Crystal, Space group, System, Method, Mean atomic volume [Å³ per atom], expt.
Ru₂GeTi, P4/mmm, -, DFT-PBEsol, 13.8, -
GaAs (gallium arsenide), -, at 6 gigapascals, GFN1-xTB (tight binding), 22.1, GaAs (F-43m) at ambient pressure: volume = 22.59 Å³/atom (diffraction)
rhombohedral sodium azide, -, -, PET-MAD-S 1.6 (machine-learned potential), 14.3, -
TiMo, Pm3̄m, -, EAM (force field), 16.4, -
BeAl2C2, P-3m1, -, DFT (LDA), 9.6, -
zincblende mercury selenide, F4̄3m, at 8 gigapascals, Stillinger-Weber (force field), 24.8, HgSe (F-43m) at ambient pressure: volume = 28.15 Å³/atom (diffraction)
hcp Zn, P63/mmc, -, PET-OMAD-S (machine-learned potential), 14.2, volume = 15.21 Å³/atom (diffraction)
ScGaN₂, R3̄m, +2% (0001) biaxial strain, DFT-PBE, 11.0, -
K2Te, Fm-3m, +2% biaxial strain in the (001) plane, PET-MAD-S 1.6 (machine-learned potential), 46.3, unstrained K2Te (Fm-3m): volume = 45.15 Å³/atom (diffraction)
LiRhAl₂, Fm3̄m, -, vdW-DF-cx, 13.8, volume = 13.35 Å³/atom (diffraction)
ScTi2B6, R-3m, -, DFT-PBE, 9.0, -
InGa₂PBi₂, I4̄m2, -, DFT-r2SCAN, 29.6, -
rhombohedral potassium niobate, R3m, -2.25% (0001) biaxial strain, DFT-PBEsol, 12.5, unstrained KNbO3 (P4mm): volume = 12.98 Å³/atom (diffraction)
Nb₂Mo, P3̄m1, -, PET-MAD-S 1.6 (machine-learned potential), 17.3, -
W2Ag, P-3m1, -, DFT-PBEsol, 15.9, -
NbTaW₂, Cmm2, -, DFT-PBEsol, 16.5, -
alpha-molybdenum diboride, P6/mmm, at 8 gigapascals, DFT-PBE, 8.6, MoB2 (P6/mmm) at ambient pressure: volume = 8.27 Å³/atom (diffraction)
TiH₂ (titanium hydride), P4₂/mnm, -, DFT-r2SCAN, 8.2, TiH2 (Fm-3m): volume = 7.42 Å³/atom (diffraction)
3R-silver indium oxide, -, +1.5% (0001) biaxial strain, DFT-PBEsol, 14.9, unstrained AgInO2 (R-3m): volume = 14.63 Å³/atom (diffraction)
PtCu₃, Pm3̄m, at 3 gigapascals, DFT-PBE, 12.8, -
zincblende beryllium telluride, -, -, PET-OMAD-S (machine-learned potential), 22.1, -
FeB-type LaSi, Pnma, -, PET-OMAD-S (machine-learned potential), 24.8, volume = 25.16 Å³/atom (diffraction)
rocksalt lead selenide, Fm3̄m, -, PET-OMAD-S (machine-learned potential), 28.4, "volume = 28.45 Å³/atom (120 K, diffraction)"
antifluorite beryllium carbide, -, -0.8% strain applied along the [111] axis, rSCAN, 6.6, unstrained Be2C (Fm-3m): volume = 6.77 Å³/atom (diffraction)
Hf₂ZrC₃, P3̄m1, -, DFT (LDA), 12.2, -
AlB₂N₂P, P3m1, -1.5% (0001) biaxial strain, LAK, 9.4, -
rocksalt hafnium nitride, -, at 1.5 gigapascals, DFT-PBE, 11.6, HfN (Fm-3m) at ambient pressure: volume = 11.53 Å³/atom (diffraction)
GaAlN₂, P4/mmm, -, DFT-PBEsol, 8.9, -
B1 scandium phosphide, -, -, CHGNet 0.3.0 (machine-learned potential), 19.0, volume = 18.74 Å³/atom (diffraction)
TiCd, P4/nmm, +3% (001) biaxial strain, DFT-PBEsol, 18.6, unstrained TiCd (P4/nmm): volume = 18.88 Å³/atom (diffraction)
BaTiF6, R-3m, -, DFT-PBEsol, 14.1, -
Mg3Sb2, P-3m1, -1.5% biaxial strain in the (0001) plane, DFT-PBEsol, 25.3, unstrained Mg3Sb2 (P-3m1): volume = 26.18 Å³/atom (diffraction)